Calculated properties

Formula	Symmetry	System	observed	Functional	Remark	Result
AlBN$_2$	Pmc2$_1$	(010)-oriented surface, 15.1 Å thick layer	-	PBE	-	specific surface energy 2.7 J m-2
rutile TiO2	P42/mnm	(001) surface, 5.9 Å film	bulk TiO2 (rutile, P42/mnm): band gap = 3.0 eV (direct)	PBEsol	-	theoretical energy band gap 2.8 eV
ZnCdIn$_4$S$_8$	I-4m2	-	-	LDA	-	theoretical width of the largest electronic gap close to E$_F$ 1.124 eV; theoretical electronic gap between occupied and empty levels 1.124 eV
Ba$_2$S$_3$	I4$_1$md	(110)-oriented surface, 8.6 Å thick layer	-	HSE06	-	ionization potential 4.7 eV
NiZnSn$_2$	-	(10-10) surface slab, ~7 Å thick	-	vdW-DF-C09	-	theoretical energy band gap 0.0 eV
ordered Ta$_{0.5}$Nb$_{0.5}$P	Cm	-	-	PBEsol	-	separation of the closest pair of atoms 2.513 Å
zinc-blende CdTe	F-43m	(110) surface, 9.1 Å film	CdTe (F-43m): electron affinity = 4.28 eV (p-type)	PBE	-	EA 3.9 eV
ZnSiN2	R3m	neutral Zn-on-Si antisite, under -1.2% of biaxial strain in the (0001) plane (on the ordered crystal's own axes), 28-atom cell, from the pure elements	-	r2SCAN	doubtful: it includes the strain energy of another functional's geometry	E$_{form}$ 1.9 eV
ordered Hg$_{0.8}$Zn$_{0.2}$Te	I-4m2	(100)-oriented surface, 4.6 Å thick layer	-	MACE-MPA-0+D3(BJ) (machine-learned potential)	-	specific surface energy 0.3 J m-2
NaLi$_3$Sb$_2$Nb$_2$O$_{12}$	R3	-	-	PBEsol	doubtful: it includes the strain energy of another functional's geometry	ΔH$_f$ -2.1 eV/atom
AlN	Fm-3m	C-on-N substitution (C$_\text{N}$), 1/16 substitution	-	PBE+D3(BJ)	doubtful	cell spin magnetic moment 0.343 μ_B; largest single-site spin moment (m$_{max}$) 0.066 μ_B
α-quartz GeO2	P3121	(0001) surface, 9.6 Å film	-	HSE06	-	ionization potential 9.6 eV
Heusler NbRu$_2$Al	-	-	a = 6.15 Å (295 K, powder X-ray diffraction)	r2SCAN	-	lattice parameter a 6.156 Å
CdI2-type MgI$_2$	P-3m1	two-dimensional (2D) nanosheet, 1 monolayer	-	LDA	-	cleavage energy 0.2 J m-2
ordered W$_{0.5}$Mo$_{0.5}$Se$_2$	C2/m	two-dimensional (2D) nanosheet, 1 monolayer	W0.5Mo0.5Se2 (monolayer, P63/mmc): optical gap = 1.65 eV (monolayer, 12 K, photoluminescence)	r²SCAN+D3(BJ)	-	theoretical energy band gap 1.6 eV
ferroelectric LiNbO3	R3c	(11-20) surface, 7.6 Å film	-	optB86b-vdW	doubtful: it includes the strain energy of another functional's geometry	specific surface energy 1.4 J m-2